DFT results

Li2O (Fm-3m) | DFT-LDA | theoretical band gap: 4.96 eV; vs observed: band gap 8.0 eV (single crystal)
ordered Na0.5Li0.5Cl (P4/mmm, tetragonal) | PET-OMat-S (machine-learned potential) | bulk modulus: 27 GPa
AgAl (Pm, monoclinic) | r2SCAN meta-GGA | lattice constant a: 5.597 Å | lattice constant b: 2.935 Å | lattice constant c: 8.002 Å
D023 HfAl3, substitutional niobium on the hafnium site, 12.5% Nb-doped | DFT (PBEsol) | density of states within about 0.4 eV of the Fermi level: 0.294 states/eV per atom
Pd8In2Se (P4/mmm, tetragonal), substitutional tin on the indium site, 25% Sn-doped | DFT-LDA | lattice constant a: 3.975 Å | lattice constant c: 10.83 Å | mean distance from the doped site to its 12 nearest neighbours: 2.789 Å | change in volume per atom: 0.163 %
Hf4CN3(11-20) (R-3m, rhombohedral), slab thickness = 8.0 Å | PET-MAD-S 1.6 (machine-learned potential) | surface energy: 3.15 J/m2
Cs2YAgCl6 (Fm-3m), Cu substituting for Ag, 1 in 4 | DFT-LDA (remark: doubtful: it includes the strain energy of another functional's geometry) | substitution energy: 0.26 eV
ZnSnAs2 (R3m, rhombohedral), substitutional carbon on the arsenic site (next to 1 Sn and 3 Zn), on 1 of 14 sublattice sites | PET-OMat-S (machine-learned potential) | substitution energy: 2.86 eV
TaMoSe4 (P-6m2), V substituting for Mo, under -0.75% of biaxial strain in the (0001) plane, 1 in 4 | rev-vdW-DF2 (remark: doubtful: it includes the strain energy of another functional's geometry) | substitution energy: 0.08 eV
MnP-type PtGe(010), slab thickness = 3.7 Å | revPBE | theoretical band gap: 0.00 eV; vs observed: bulk PtGe (B31, Pnma): band gap 0 eV (a metal, no gap)
ordered CuIn0.5Al0.5O2(010) (C2/m, monoclinic), slab thickness = 7.5 Å | DFT-LDA | electron affinity: 4.52 eV
InBP2(11-20) (R3m, rhombohedral), slab thickness = 7.3 Å | r2SCAN meta-GGA | electron affinity: 4.37 eV
CaMnSi (P4/nmm, tetragonal) | SevenNet-0 (machine-learned potential) | volume: 19.5 Å³/atom; vs observed: volume 20.82 Å³/atom (diffraction)
L12 MnNi3(111), slab thickness = 4.1 Å | DFT (PBE) (remark: doubtful) | density of states within about 0.2 eV of the Fermi level: 1.115 states/eV per atom
MnFe3 (Cmmm, orthorhombic) | DFT (PBE) | lowest optical phonon at the zone centre (negative if imaginary): 108.8 cm⁻¹
TiMo3N4 (P-6m2), neutral Mo vacancy (site 1 of 2), under +1.5% of biaxial strain in the (0001) plane, 32-atom cell | DFT (PBE) | density of states within about 0.4 eV of the Fermi level: 0.491 states/eV per atom